DFT results

vdW-DF gives Hg1 P2 [P6₃/mmc] (pressure: 8 GPa) (remark: doubtful: it relaxed to a cell whose proportions differ from the given one's by over 8%) a volume per atom of 19.3 Å³/atom.
hybrid DFT (HSE06) predicts that Re1 S8 Sn2 Zr1 [C2/m] has a volume per atom of 23.2 Å³/atom.
DFT (PBEsol) predicts that Al2 Ba1 Ge1 In1 [Imm2] has a volume per atom of 24.2 Å³/atom.
r2SCAN+SOC predicts that Ag2 Sb1 Te1 [P6̄m2] has a volume per atom of 24.5 Å³/atom.
In the lab, unstrained Nb1 O4 Sb1 (Pna21) shows a volume of 13.47 Å³/atom (diffraction). DFT (r2SCAN) gives Nb1 O4 Sb1 [Cmc2₁] (under biaxial strain of -1.6% in the (001) plane) a volume per atom of 13.7 Å³/atom.
In the lab, S3 Sn2 (Pnma) shows a volume of 23.28 Å³/atom (diffraction). rVV10 gives S3 Sn2 [C2/m] a volume per atom of 24.0 Å³/atom.
r2SCAN+rVV10 predicts that Cd1 Cl1 I1 O2 Pb2 [Cm] has a volume per atom of 23.6 Å³/atom.
r2SCAN+D3(BJ)-ATM gives Ge1 In2 O6 Zn1 [P3̄m1] a volume per atom of 12.4 Å³/atom.
PET-MAD-S 1.6 (machine-learned potential) predicts that Al6 Hf1 V1 [P4/mmm] has a volume per atom of 15.7 Å³/atom.
DFT (PBEsol) gives P1 Y1 Zn1 [P6̄m2] a volume per atom of 17.8 Å³/atom.
HISS predicts that In3AlN3As [P3m1] has a volume per atom of 16.6 Å³/atom.
MACE-MPA-0 (machine-learned potential) predicts that As1 P2 Sc4 Te1 [Cmmm] has a volume per atom of 20.9 Å³/atom.
DFT (PBEsol) gives Cu1 Ti1 Zr2 [P4/mmm] (under biaxial strain of +2% in the (100) plane) a volume per atom of 18.5 Å³/atom.
DFT (r2SCAN) gives V1 Zr1 [P4/nmm] a volume per atom of 18.2 Å³/atom.
hybrid DFT (HSE06) predicts that In3 S2 [R3̄m] has a volume per atom of 24.9 Å³/atom.
PET-MAD-S 1.6 (machine-learned potential) predicts that Ba1 Ca2 F6 Sr3 [C2/m] has a volume per atom of 23.8 Å³/atom.
PET-OMAD-S (machine-learned potential) predicts that Ag1 Pt1 Ta6 [Pm3̄] has a volume per atom of 17.1 Å³/atom.
DFT (PBEsol) predicts that ordered Sn₀.₂₅Ge₀.₇₅ [P3m1] (uniaxial [112̄0] strain of -1%) has a volume per atom of 25.5 Å³/atom.
optPBE-vdW predicts that Ga1 In1 N1 Sb1 [Pmn2₁] has a volume per atom of 22.3 Å³/atom.
In the lab, Pt (Fm-3m) shows a volume of 15.09 Å³/atom (diffraction). OFR2 gives fcc Pt a volume per atom of 15.1 Å³/atom.
In experiments on Sn1 Te1 (Fm-3m), the volume is 31.11 Å³/atom (diffraction). DFT (PBEsol) gives Sn1 Te1 [R3m] a volume per atom of 31.1 Å³/atom.
MACE-MPA-0 (machine-learned potential) gives Ni2 Si2 Yb1 [I4/mmm] (under biaxial strain of +1.5% in the (100) plane) a volume per atom of 15.5 Å³/atom.
Experiment gives Ba2 O3 Zn1 (C2/c) a volume of 17.36 Å³/atom (diffraction). DFT (PBEsol) predicts that Ba2 O3 Zn1 [Cmc2₁] has a volume per atom of 17.7 Å³/atom.
r2SCAN-L gives B2 Ir2 La1 N1 [I4/mmm] a volume per atom of 12.9 Å³/atom.